Task: estimate the DFT (r2SCAN) result for ideal β-cristobalite GeO2.
Answer: cell volume per atom 20.8 Å^3/atom
When GeO2 (P42/mnm) is measured, the volume is 9.22 Å³/atom (diffraction).

Q: What does MACE-MPA-0 (machine-learned potential) give for Sr2SeSO6 in Pm?
A: The cell volume per atom is 15.5 Å^3/atom.

Task: estimate the PBE+D3(BJ) result for trigonal Hf4Se3S5 in P3m1.
Answer: formation energy from the elements -1.56 eV atom⁻¹

Q: What does DFT (r2SCAN) give for trigonal Pd2AuIn2 in P3m1 (remark: doubtful: it includes the strain energy of another functional's geometry)?
A: The formation energy from the elements is -0.45 eV atom⁻¹.

Q: What does DFT-PBEsol give for double perovskite Ba2CoMoO6 (remark: not the ground state)?
A: The DOS within ~0.2 eV of EF is 0.456 states/eV per atom, the spin polarization around the Fermi energy is -100 % and the maximum site-projected spin moment is 2.695 Bohr magnetons.
Experiment gives it an ordered moment of 2 μB (for Co, 4 K, neutron diffraction).

Task: estimate the HSE06@PBE result for a sheet of Sn3PbO4 (+1.6% uniaxial strain in its plane, at right angles to a shortest lattice vector).
Answer: computed bandgap 3.55 eV

Q: What does DFT-PBEsol give for Pb2ZrHfO6 in Pm?
A: The formation energy from the elements is -2.61 eV atom⁻¹.

Q: What does DFT-PBEsol give for monoclinic Co8GeSi3 in Pm?
A: The DOS within ~0.4 eV of EF is 0.994 states/eV per atom, the spin polarization around the Fermi energy is -5.95 % and the maximum site-projected spin moment is 0.329 Bohr magnetons.

Task: estimate the DFT-PBEsol result for ZrPt2NiGe4 in Pm (-1% uniaxial strain along [010]).
Answer: unit-cell parameter a 5.819 Å, lattice constant b 3.726 Å, c 6.063 Å, density ρ 10.50 g/cm³, mean NN distance 2.475 Å and smallest first-neighbour distance of platinum 2.509 Å

Q: What does DFT-PBE give for PdCo in P-3m1 (-3% biaxial strain in the (0001) plane) (remark: not the ground state)?
A: The maximum site-projected spin moment is 1.828 Bohr magnetons, the energy difference ΔE with respect to the unstrained lattice is 28.04 meV per atom and the average of the two in-plane principal stresses (tension taken as positive) is -11.98 GPa.
Experimentally, unstrained PdCo (phase not stated) has an ordered moment of 2 μB (for Co, neutron diffraction).

Task: estimate the hybrid DFT (HSE06) result for InSc2N3 in P-3m1.
Answer: computed minimum direct energy gap 3.343 eV

Task: estimate the HSE06@PBE result for an isolated sheet of Sn4S3Se (+0.75% biaxial strain in its plane) (remark: doubtful).
Answer: electron affinity χ 3.17 eV

Task: estimate the DFT-PBE result for trigonal WMoN2 in P-3m1.
Answer: DOS within ~0.2 eV of EF 0.454 states/eV per atom and Fermi-surface average of vF 7.190 10⁵ m/s

Q: What does MACE-MPA-0 (machine-learned potential) give for monoclinic InGaSeTe in Cm?
A: The formation energy from the elements is -0.35 eV atom⁻¹.

Q: What does GW (G0W0@LDA) give for wurtzite GaAs?
A: The computed minimum direct energy gap is 0.918 eV.
Measurements on GaAs (zincblende, F-43m) find a band gap of 1.42 eV (297 K, earlier measurement quoted from literature).

Q: What does DFT (LDA) give for 21R-ZnS (started as R3m (form 1))?
A: The cell volume per atom is 18.6 Å^3/atom.
Experimentally, ZnS (16-layer polytype, P63mc) has a volume of 19.78 Å³/atom (diffraction).